| Formula | Space group | System | Functional | Remark | Calculated band gap [eV] | measured |
|---|---|---|---|---|---|---|
| CsKZnPb | Ama2 | - | HSE | - | 0.52 | - |
| GeH2ClI | Pna2_1 | at a pressure of 2 GPa | r2SCAN0 | - | 5.32 | - |
| ordered Sn0.4Si0.2Ge0.4 | R3m | - | HSE | doubtful | 0.32 | - |
| MgBe3Se4 | P-43m | - | HSE | - | 3.63 | - |
| TiTe3 | P4/mmm | keeping the SnTe3 lattice | HSE | - | 0.00 | - |
| HfZrVS6 | P3m1 | - | HSE | - | 0.28 | - |
| TiMnTe4 | C2/m | at 2 GPa | rev-vdW-DF2 | - | 0.00 | - |
| Pt2Zr2O | P4/mmm | - | HSE | - | 0.00 | - |
| SnSe2 | R-3m | ε = +3% along [11-20], all other strain components zero | HSE03 | - | 0.87 | unstrained SnSe2 (P-3m1): optical gap 1.21 eV (300 K, piezoreflectance) |
| ordered Sc0.625Ga0.375N | P2/m | - | mBEEF | - | 1.60 | - |
| FeCo2Rh | Pnma | - | r²SCAN | - | 0.00 | - |
| Al6AsS4 | Cmcm | - | HSE | - | 0.00 | - |
| MgHg2SeTe2 | Immm | - | HSE | - | 0.00 | - |
| AgAuSn | F-43m | - | M06-SX | - | 0.00 | - |
| hcp Mn | P63/mmc | at 10 GPa, started as hcp | HSE | - | 0.00 | Mn (P4132) at ambient pressure: band gap 0 eV (a metal, no gap) |
| Ba2Ca2As2O | I4/mmm | - | HSE | - | 1.17 | - |